SrPbTi₂O₆ in Pmm2, no. 25 (under 8 GPa) was studied in PBE (remark: doubtful), where its directionally averaged hole effective mass (harmonic mean) equals 0.918 m_0.
As measured, SiC (R3m) has a volume of 10.35 Å³/atom (diffraction). Within GFN1-xTB (tight binding), SiC in P6̄m2, no. 187 (relaxed from the WC structure type) is found to have a volume per atom of 10 Å^3/atom.
When Co3S4 (Fd-3m) is measured, a = 9.399 Å (cubic) and the density is 4.8772 g/cm³ (linnaeite, spinel type, 298 K, X-ray diffraction). Co₃S₄ in Fd3̄m, no. 227 was studied in PBE, where its a-axis lattice constant equals 9.288 Å, its crystallographic density Dx equals 5.058 g/cc, its avg. NN distance rNN equals 2.164 Å, its min. S–1NN distance equals 2.127 Å and its longest S–X distance (X = first-shell neighbor) equals 2.257 Å.
Pb₂ZrTiO₆ in Amm2, no. 38 (biaxially strained by -0.75% in the (001) plane) was studied in PBE (remark: doubtful), where its me* equals 0.34 m_0.
HfZrTi₂S₈ in Pm, no. 6 was studied in PBEsol, where its me* equals 0.39 m_0.
Within PBE+D3(BJ), GaSbCl₃I₃ in P3, no. 143 is found to have a low-frequency dielectric constant of 19.
Within r2SCAN, HgCl in I4/mmm (+2% biaxial strain in the (100) plane) (remark: doubtful) is found to have a directionally averaged hole effective mass (harmonic mean) of 1.020 m_0.
W₃MoO₁₂ in P4mm, no. 99 (under 12 GPa) was studied in PBE (remark: doubtful), where its me* equals 0.22 m_0.
Within HSE06@PBE, PbCdSSe in P3m1, no. 156 (-1% axial strain in the [112̄0] direction) is found to have a calculated minimum direct band gap of 1.371 eV.
CsLiTa₂O₆ in Fm3̄m, no. 225 (under 2.5 GPa) was studied in PBEsol, where its lowest zone-center optical phonon frequency (negative if imaginary) equals -208.9 1/cm.
Within PBE+D3(BJ), FeZnAsCl in Cm (-1.2% biaxial strain in the (001) plane) is found to have a volume per atom of 22 Å^3/atom.
Zn2SSe in P4/mmm was studied in SevenNet-l3i5 (machine-learned potential), where its G_VRH equals 32.24 GPa, its E_Hill equals 85.20 GPa, its c11 equals 127.4 GPa, its c12 equals 45.54 GPa, its c13 equals 64.46 GPa and its c33 equals 111.2 GPa.
Within PBEsol, Cs₂PbSnBr₅Cl in Amm2, no. 38 is found to have a volume per atom of 39 Å^3/atom.
B2 CoAl in Pm3̄m, no. 221 was studied in PBEsol (remark: without LO-TO splitting), where its highest Γ-point phonon frequency equals 341 1/cm.
BaSrZr2O6 in P4/mmm (at 4.5 GPa) was studied in rSCAN, where its calculated minimum direct band gap equals 3.902 eV.
TiSiO4 in P-3m1 was studied in GLLB-SC, where its me* equals 1.54 m_0.